{"formula": "YRh2Ga2", "sg": "P4/nmm", "case": "(100) surface, 8.4 Å film", "xc": "DFT (r2SCAN)", "work function Φ [eV]": 4.00}
{"formula": "MoTiSe4", "case": "As-on-Se substitution (next to 1 Mo and 2 Ti) in a sheet, As doping level: 12.5%", "xc": "DFT (r2SCAN)", "remark": "doubtful", "work function Φ [eV]": 5.60}
{"formula": "PdMoTi2(110) surface", "sg": "Fm-3m", "case": "d_slab = 6.6 Å", "xc": "DFT (PBEsol)", "work function Φ [eV]": 4.55}
{"formula": "Pt2La2Ca(100) surface", "sg": "P4/mbm", "case": "d_slab = 7.9 Å", "xc": "MS-B86bl", "work function Φ [eV]": 2.57}
{"formula": "MnNi3Ga2", "sg": "P-3m1", "case": "(10-10) surface, 14.0 Å film", "xc": "DFT (r2SCAN)", "work function Φ [eV]": 4.69}
{"formula": "GaS", "sg": "Pnnm", "case": "(010) surface, 9.3 Å film", "xc": "mTASK", "work function Φ [eV]": 4.67, "lab value": "GaS (P63/mmc): work function = 5.8 eV (ultraviolet photoemission in ultrahigh vacuum)"}
{"formula": "vanadium dioxide (VO2)", "sg": "I4/m", "case": "(100) slab, d_slab = 10.0 Å", "xc": "DFT (PBEsol)", "work function Φ [eV]": 5.58, "lab value": "VO2 (P21/c): work function = 4.81 eV"}
{"formula": "Sn2CuPdLa(010) surface", "sg": "P2_1/m", "case": "d_slab = 8.9 Å", "xc": "hybrid DFT (HSE06)", "work function Φ [eV]": 4.10}